| Formula | Symmetry | Case | expt. | Method | Remark | Result |
|---|---|---|---|---|---|---|
| tetragonal ordered In0.5Al0.5P0.75As0.25 | #115 | [110] axis strained uniaxially by +1.5% | - | GFN1-xTB (tight binding) | - | volume 24.1 Å³ per atom |
| tetragonal TiGe2 | #139 | - | TiGe2 (Fddd): volume = 15.97 Å³/atom (diffraction) | PBEsol | - | volume 15.7 Å³ per atom |
| L12 Ni3Co | - | - | Ni3Co (Fm-3m): ordered moment = 1.9 μB (for Co, neutron diffraction) | rVV10 | - | density of states within about 0.2 eV of the Fermi level 1.602 states/eV per atom; mean Fermi velocity 2.234 10⁵ m/s; spin polarisation near the Fermi level -80.26 %; largest spin moment on one atom 1.733 μB |
| MgIn2SnS4 | I-42m | - | - | AK13 | doubtful | mean electronic relative permittivity 6.604; long-wavelength refractive index (mean over directions) 2.570 |